DFT results

DFT-PBEsol run on HfZrO4 (space group P-4m2), +2.4% biaxial strain in the (001) plane, other dimensions held finished: theoretical smallest direct gap = 3.893 eV
DFT-r2SCAN run on Mg4PbP2As2 (space group P4/mmm, tetragonal) finished: lattice constant a = 4.395 Å, lattice constant c = 11.43 Å, density = 3.881 g/cm³, mean distance to the nearest neighbour = 2.623 Å
DFT-PBE run on Y3Fe6Si2 (space group Im-3m) finished: largest spin moment on one atom = 1.830 μB
SevenNet-0 (machine-learned potential) run on hexagonal Na3Bi (space group P63/mmc) (remark: without LO-TO splitting) finished: highest zone-center phonon = 148 cm-1
PET-OMat-S (machine-learned potential) run on barium lanthanum nickel oxide (Ba2LaNi3O7) (space group Pmmm, orthorhombic) finished: bulk modulus = 110 GPa
WC run on indium sulfide (InS), two-dimensional crystal finished: electron affinity = 4.49 eV
DFT-PBE run on NaCrO2 (space group C2/m), at 4.5 GPa finished: magnetic moment = 0.00 μB/atom
DFT-PBE run on Si2CGe (space group Pmn2_1, orthorhombic), (001) plane strained biaxially by -1.5% finished: longest distance from C to its first shell of neighbours = 1.992 Å, strain normal to the (001) plane = 1.193 %
DFT-PBEsol run on Ta3CN2 (space group Amm2, orthorhombic) finished: formation energy = -1.02 eV/atom
DFT (LDA) run on VMn2Al (space group P4/mmm) (remark: doubtful) finished: density of states within about 0.4 eV of the Fermi level = 0.736 states/eV per atom, largest spin moment on one atom = 1.273 μB [experiment: VMn2Al (Fm-3m): ordered moment 1.5 μB (for Mn, give or take 0.3, by neutron diffraction)]
vdW-DF-cx run on willemite-II Si3N4, at 4 GPa finished: volume = 9.6 Å³/atom [experiment: Si3N4 (P63/m) at ambient pressure: volume 10.39 Å³/atom (200 K, diffraction)]
HSE06@PBE run on monoclinic RbTaO3, uniaxial [010] strain of +1.2% finished: theoretical smallest direct gap = 5.455 eV
DFT-r2SCAN run on sodium gold bromide (NaAuBr2) (space group R-3m, rhombohedral) finished: electron effective mass = 0.27 m_e
PBE+D3(BJ) run on tantalum molybdenum oxide (Ta2Mo2O11) (space group R-3m, rhombohedral) (remark: doubtful) finished: hole mass (harmonic mean over directions) = 2.242 m_e
DFT-PBEsol run on LaRe3Si2 (space group P6/mmm) finished: volume = 17.0 Å³/atom
PET-OMat-S (machine-learned potential) run on PdCo2MnNi4 intermetallic (space group P-4m2, tetragonal) finished: bulk modulus = 156 GPa